VIr3 [Pm-3m] by vdW-DF-C09 → density of states within about 0.2 eV of the Fermi level 0.544 states/eV per atom, mean Fermi velocity 4.790 10⁵ m/s
barium sulfite [P2₁/m], with the lattice vectors of BaSeO₃ by HSE06 → calculated band gap 5.9 eV
MgZnAl [P6̄2m] by WC → calculated band gap 0.0 eV
K2SiGeH6 [Pm] by PBEsol → lowest optical phonon at the zone centre (negative if imaginary) 67.71 cm⁻¹, mean electronic relative permittivity 4.231, long-wavelength refractive index (mean over directions) 2.057
Rb₂K₂Ag₂AsP [Pm] by PBEsol → formation energy -0.3 eV/atom
CdHgTeSe [Cm], on the lattice of MgHgTeSe by PBEsol → lowest optical phonon at the zone centre (negative if imaginary) 17.90 cm⁻¹
Ti₂InGa [P4/mmm] by HSE06 → density of states within about 0.2 eV of the Fermi level 0.487 states/eV per atom, mean Fermi velocity 4.327 10⁵ m/s
tantalum tetratelluride [P4/mcc], [110]–[001] shear strain: +3.38% by LDA (VWN) → calculated band gap 0.0 eV [measured: unstrained TaTe4 (P4/mcc): band gap 0 eV (metallic, no gap)]
TaN [P-62m], +0.8% biaxial strain in the (0001) plane by r2SCAN → density of states within about 0.2 eV of the Fermi level 0.087 states/eV per atom, energy relative to the unstrained cell 3.190 meV/atom, mean in-plane stress, positive in tension 5.586 GPa
ZrV₅Au₂ [P4̄m2] by HSE06 → calculated band gap 0.0 eV
AlGaSb₂ [P4̄m2] by r2SCAN → density 4.843 g/cm³, mean distance to the nearest neighbour 2.664 Å, mean distance from Ga to its 4 nearest neighbours 2.662 Å, mean distance from Al to its 4 nearest neighbours 2.670 Å
Ba3Se2Te [P-3m1] by PBEsol → long-wavelength refractive index (mean over directions) 2.413
InGaN₂ [R3m] by r2SCAN → density 6.558 g/cm³, mean distance to the nearest neighbour 2.010 Å, lattice constant a 3.353 Å, lattice constant c 33.17 Å, mean distance from the In site to its 4 nearest neighbours 2.122 Å
BaRhAsO₆ [P312], with the lattice vectors of BaRhSbO₆ by PBEsol+DMFT → calculated band gap 0.0 eV
Cd₂SePo [I4̄2d] by PET-MAD-S 1.6 (machine-learned potential) → volume 33 Å³/atom
HfNb₂O₄ [I4₁/amd] by r2SCAN+D3(BJ) → calculated band gap 0.0 eV
sulfur [P3₂21] by HSE06+D3 → lattice constant a 8.021 Å, lattice constant c 4.322 Å, density 1.990 g/cm³, mean distance to the nearest neighbour 2.041 Å, shortest distance from S to its first shell of neighbours 2.039 Å, longest distance from S to its first shell of neighbours 2.045 Å [measured: S (S8 molecular solid, Fddd): density 2.07 g/cm³ (298 K)]
RbScO2 [P4/nmm] by PBEsol → elastic constant C13 42.83 GPa, elastic constant C33 73.47 GPa, elastic constant C44 22.03 GPa, Poisson's ratio (Hill average) 0.307, longitudinal speed of sound in a polycrystal 5.104 km/s, transverse speed of sound in a polycrystal 2.694 km/s
YBiO₂S [P3m1] by PBEsol → bulk modulus 117 GPa
Hf4Ti4BiAsSb2 [Amm2] by HSE03 → calculated band gap 0.0 eV
Tl₃TeBr [C2/m] by r2SCAN+SOC (remark: doubtful: it includes the strain energy of another functional's geometry) → formation energy -0.5 eV/atom
Pt₃Pd [I4/mmm], biaxially strained by -1.5% in the (001) plane by PET-OMAD-S (machine-learned potential) → volume 15 Å³/atom
TaMoPt₆ [P6̄m2] by r2SCAN → density of states within about 0.2 eV of the Fermi level 0.510 states/eV per atom
MgAlGaSnAs₄ [I4̄] by r2SCAN → volume 25 Å³/atom
BaMg₂P₂O₈ [R3̄] by SevenNet-0 (machine-learned potential) → shear modulus (Hill average) 42.84 GPa, Young's modulus (Hill average) 104.4 GPa, elastic constant C11 179.8 GPa, elastic constant C12 57.04 GPa, elastic constant C13 31.14 GPa, elastic constant C33 56.48 GPa
CdHg₄S₃Te₂ [R3m] by PET-MAD-S 1.6 (machine-learned potential) → formation energy -0.3 eV/atom
CaMgSbI [R3̄m] by rVV10 → lowest optical phonon at the zone centre (negative if imaginary) 35.72 cm⁻¹
Mg₂Cd₂SeS₃ [Imm2] by r2SCAN (remark: doubtful) → electron effective mass 0.32 m_e
La₂InGe [Amm2] by AM05 → density of states within about 0.2 eV of the Fermi level 1.023 states/eV per atom, mean Fermi velocity 2.259 10⁵ m/s
CdGeBi₂ [I4̄2d] by OFR2 → density of states within about 0.2 eV of the Fermi level 0.086 states/eV per atom
hcp nickel by r2SCAN → density of states within about 0.2 eV of the Fermi level 1.556 states/eV per atom, spin polarisation near the Fermi level -81.41 %, largest spin moment on one atom 0.785 μB [measured: Ni (Fm-3m): ordered moment 0.62 μB (for Ni, neutron scattering)]
InGa₃Te₃S [P3m1], biaxially strained by +2% in the (0001) plane by rVV10 (remark: without LO-TO splitting) → highest zone-center phonon 262 cm-1